First-principles data

Q: What does r2SCAN give for the (001) surface of Fe in Fm-3m (3.4 Å film) (remark: doubtful)?
A: The electron work function is 4.9 eV.
In experiments on Fe (Im-3m), the work function is 4.67 eV ((001) face).

Task: estimate the HSE06 result for a (001) film of TaAl12 (about 8 Å thick, with In for the outermost Al).
Answer: electron work function 3.9 eV

Task: estimate the vdW-DF-cx result for a B19 MoIr(001) slab (thickness t = 4.8 Å).
Answer: electron work function 5.0 eV

Task: estimate the PBEsol result for a hcp Mg(0001) slab (thickness t = 7.7 Å).
Answer: electron work function 3.9 eV
Measurements on it find a work function of 3.84 eV (hcp, (0001) face).